DFT results

formula	symmetry	case	functional	volume [Å³/atom]	experiment
Sc$_{4}$AsSe$_{4}$	C2/m, no. 12	-	LDA	21	-
Sc$_{6}$AsP$_{2}$Sb$_{3}$	C2/m, no. 12	-	r2SCAN	22	-
Co$_{2}$AuSn$_{4}$	R$\bar{3}$m, no. 166	P = 10 GPa	PBEsol	18	-
Zr$_{2}$MnIr$_{2}$CuAl$_{2}$	P$\bar{4}$m2, no. 115	P$\bar{4}$m2-type order, 33% pairs of dissimilar atoms	PBEsol	15	-
CoNiV2Sb4	P-31m	-	r2SCAN	18	-
CdHg3S2TeSe	Imm2	Imm2 order with 50% unlike pairs	Stillinger-Weber (force field)	28	-
GaBAl$_{3}$O$_{8}$	Cm, no. 8	-	MACE-MPA-0 (machine-learned potential)	10	-
Au4Sn	I4/m	-	r2SCAN	19	-
Pt$_{5}$Au	Cmmm, no. 65	-	EAM (force field)	15	-
Be$_{2}$Mg$_{3}$Se$_{2}$Te$_{3}$	R3m, no. 160	biaxially strained by +2% in the (0001) plane	PBEsol	27	-
AgAlSnO$_{4}$	I$\bar{4}$, no. 82	-	r2SCAN	16	-
PtNi3Ge4	Pm	-	PBEsol	14	-
LuIn$_{2}$	P6/mmm, no. 191	-	r2SCAN	24	-
CdVF$_{6}$	Fm$\bar{3}$m, no. 225	antiferromagnetic order between adjacent (001) planes	PBEsol	17	-
C$_{2}$HgN$_{2}$Se$_{2}$	P2$_{1}$/c, no. 14	-	rVV10	22	-
Ca$_{2}$TaPt$_{4}$Si$_{3}$	P$\bar{4}$m2, no. 115	-	r2SCAN+SOC	18	-
ordered PtSi$_{0.5}$Sn$_{0.5}$	Fdd2, no. 43	-	r2SCAN	18	-
Si$_{7}$GeSn$_{6}$	Imm2, no. 44	P = 8 GPa	r2SCAN	24	-
super-tetragonal BiFeO$_{3}$	-	-	rev-vdW-DF2	13	BiFeO3 (R3c): volume 12.46 Å³/atom (298 K, diffraction)
D022 TaPd$_{3}$	I4/mmm, no. 139	biaxially strained by +0.5% in the (110) plane	PBEsol	15	unstrained TaPd3 (I4/mmm): volume 15.01 Å³/atom (diffraction)
VCr2InB4	Pmmm	-	PET-OMat-S (machine-learned potential)	10	-
Sn$_{7}$C	Pmm2, no. 25	-	PBEsol	29	-
γ-Ge3N4	Fd-3m	-	PBEsol	10	-
CaRuFeP$_{2}$	I$\bar{4}$m2, no. 119	-	PBEsol	15	-